## Bi₂Sb₂Se₃ (#166)
optB86b-vdW results
D_calc: 7.21 g/cc
E_compound − E_competing phases: 4 meV per atom
D(EF): 0.03 per eV per atom

## MgZnBeO₃ (#31)
DFT-r2SCAN results
V/N: 9.1 A^3/atom

## BiIr2O7 (P21/c)
r2SCAN+rVV10 results
D_calc: 9.76 g/cc
E_compound − E_competing phases: 58 meV per atom
E_coh per atom: 4.67 eV atom⁻¹
D(EF): 0.35 per eV per atom

## Hg₂Te (#160)
r2SCAN+rVV10 results
total magnetic moment per atom: 0.00 μB/atom

## Ba₆MgF₁₄ (0001) surface (#148)
DFT-r2SCAN results
specific surface energy: 0.31 J m⁻²

## Mn₄Fe₃S₇ (#59)
DFT-r2SCAN results
V/N: 20.4 A^3/atom

## L21 Fe₂TiSn
DFT-r2SCAN results
formation energy per atom: -0.12 eV atom⁻¹

## LuFe₁₀Ge₂ (#71)
DFT-r2SCAN results
D_calc: 8.48 g/cc
E_compound − E_competing phases: 56 meV per atom
E_coh per atom: 4.64 eV atom⁻¹
D(EF): 0.53 per eV per atom

## Th₃IrH₄O₄ (#123)
r2SCAN+rVV10 results
shear modulus: 63 GPa
Young's modulus of elasticity: 169 GPa

## B₄C (boron carbide) (#166), (10-10)-oriented surface
DFT-r2SCAN results
remark: perhaps lowered by a distortion
specific surface energy: 0.08 J m⁻²

## Ca2Mn3F10 (R-3m)
r2SCAN+U results
total magnetic moment per atom: 0.00 μB/atom

## Ni₂IrO₅ (#2)
r2SCAN+U results
V/N: 10.5 A^3/atom

## La₂MoO₆ (#68)
DFT-HSE06 results
calculated smallest direct gap: 4.12 eV
calculated Eg^SOC: 3.99 eV
lab value: La2MoO6 (I-42m): band gap 3.65 eV (powder, absorption edge from reflection spectrum)

## SrZr₃CS₅ (#2)
DFT-r2SCAN results
D_calc: 4.28 g/cc
E_coh per atom: 5.89 eV atom⁻¹
D(EF): 0.076 per eV per atom

## Rh₂Si₂Se (#194)
r2SCAN+rVV10 results
formation energy per atom: -0.59 eV atom⁻¹

## Sb₄Te₃ (#166), start: HSE06
G0W0@HSE06 with spin-orbit coupling results
G0W0 class margin: 0.75 eV
E_inv (G0W0, negative for inverted bands): -0.75 eV
persistent inversion energy in the single-shot GW approximation: -0.75 eV

## CuV₂Se₄ (#227)
r2SCAN+rVV10 results
calculated band gap: 0.00 eV

## Cs₃Mn₃InAsF₉ (#21)
DFT-HSE06 results
calculated band gap: 2.70 eV

## BiAuO₂ (#11)
DFT-r2SCAN results
remark: with spin-orbit coupling
E_compound − E_competing phases: 66 meV per atom

## HoFeC₂ (#9)
DFT-r2SCAN results
degree of spin polarisation of a current flowing in the best direction: 15 %
max. AM spin splitting: 0.84 eV
mean altermagnetic band splitting: 0.181 eV
E(lowest non-altermagnetic order) − E(lowest altermagnetic order): 4.6 meV per magnetic atom

## Tl₃FeI₅ (#28)
r2SCAN+U+rVV10 results
D_calc: 6.50 g/cc
E_compound − E_competing phases: 53 meV per atom

## CaBi₂ZrS₆ (#11)
DFT-r2SCAN results
V/N: 22.9 A^3/atom

## MoB₂O₆ (#31)
AFQMC on cohesion (with the RPA's size correction) results
AFQMC atomization energy per atom: 6.09 eV atom⁻¹
fraction of the cohesive energy due to electron correlation: 40 %

## InGaGe2Te (Imma), (105) surface
r2SCAN+rVV10 results
work function: 4.51 eV

## BiRuO4 (C2)
r2SCAN+rVV10 results
formation energy per atom: -1.20 eV atom⁻¹

## Zr₂SnS₆ (#164)
r2SCAN+rVV10 results
calculated band gap: 1.20 eV

## Pb2S (P4/nmm)
r2SCAN+rVV10 results
formation energy per atom: -0.43 eV atom⁻¹

## ZrTi₂Co (#63)
linear response in r2SCAN results
electron-phonon coupling constant λ (r2SCAN): 0.99

## Hg₂ZnS₃ (#131)
r2SCAN+rVV10 results
total magnetic moment per atom: 0.00 μB/atom

## Mn₂Rh₃O₇(OH) (#8)
DFT-r2SCAN results
remark: the magnetic order is undecided
total magnetic moment per atom: 0.00 μB/atom

## Ta3N3SeS2 (C2/m)
B3LYP results
V/N: 24.2 A^3/atom

## MgTaO₃ (#60), no spin
DFT-r2SCAN results
calculated smallest direct gap: 1.30 eV